Computed values

Compound & Symmetry & Case & Method & Remark & Result & measured \\
\hline
Ga3As2Sb & C222 & - & GGA-PBEsol & - & density ρ 5.416 g/cm^3; mean NN distance 2.492 Å; unit-cell parameter a 5.815 Å; unit-cell edge length b 17.43 Å; c 5.819 Å & - \\
fluorite calcium fluoride & - & strained +2.25% in shear between [001] and [110] & GGA-PBEsol & - & calculated E$_{g}$^dir 7.492 eV & unstrained CaF2 (fluorite, Fm-3m): smallest direct gap 11.7 eV (single crystal, Γ15-Γ1 interband transition, above exciton peak, reflection spectra) \\
SnSiC$_{2}$ & No. 156 & - & GGA-PBEsol & without LO-TO splitting & maximum zone-center phonon frequency (no LO-TO splitting) 841 cm⁻¹ & - \\
In$_{3}$Ga$_{3}$P$_{4}$As$_{2}$ & No. 8 & - & r²SCAN & doubtful: it includes the strain energy of another functional's geometry & heat of formation -0.41 eV atom⁻¹ & - \\
β-brass (CuZn) & - & - & CHGNet 0.3.0 (machine-learned potential) & - & bulk modulus 97 GPa & bulk modulus 116 GPa \\
cubic BaTiO3 & Pm-3m & - & HSE & - & calculated E$_{g}$^dir 3.160 eV & band gap 3.41 eV (thermal gap from high-temperature equilibrium conductivity (above 600 C), conductivity minimum vs PO2) \\
PbSrHfTiO6 & F-43m & - & GGA-PBE & - & heat of formation -2.82 eV atom⁻¹ & - \\
CaMn$_{2}$Sb$_{2}$ & No. 164 & -2.4% (0001) biaxial strain & BLYP & - & volume per atom 26.5 Å^3/atom & - \\
La2IrAuSi2 & Imm2 & -3% uniaxial strain along [100] & PET-OMAD-S (machine-learned potential) & - & total energy per atom referenced to zero strain 2.852 meV/atom; applied uniaxial stress (σ > 0 for tension) -1.033 GPa & - \\
Cu2ZnSnS4 & I-42m & +0.8% biaxial strain in the (100) plane & GGA-PBE & - & volume per atom 20.6 Å^3/atom & unstrained Cu2ZnSnS4 (I-4): volume 20.02 Å³/atom (293 K, diffraction) \\
MnNi & P-6m2 & - & SCAN & not the ground state; doubtful & volume per atom 10.3 Å^3/atom & MnNi (P4/mmm): volume 11.89 Å³/atom (diffraction) \\
B$_{12}$PbSn & No. 123 & under 12 GPa & HSE06@PBE & - & calculated E$_{g}$^dir 1.457 eV & - \\
calcium carbonate (CaCO$_{3}$) & No. 62 & +1.6% (001) biaxial strain & GGA-PBE & doubtful & directional harmonic mean hole mass ⟨1/m$_{h}$*⟩⁻¹ 2.931 m_e & - \\
MoSSe & No. 187 & under uniaxial strain of -1.5% in the [11$\bar{2}$0] direction, other dimensions fixed & r2SCAN+rVV10 & doubtful & CBM effective mass 0.52 m_e & - \\
Al$_{4}$PAs$_{2}$Sb & No. 121 & - & GGA-PBE & - & softest optical mode frequency at q = 0 (negative if unstable) 91.20 cm⁻¹ & - \\
InGaAsSb & No. 25 & +0.75% (010) biaxial strain & GGA-PBEsol & - & total energy per atom referenced to zero strain 0.976 meV/atom; average in-plane normal stress (+ tensile, − compressive) 0.781 GPa & - \\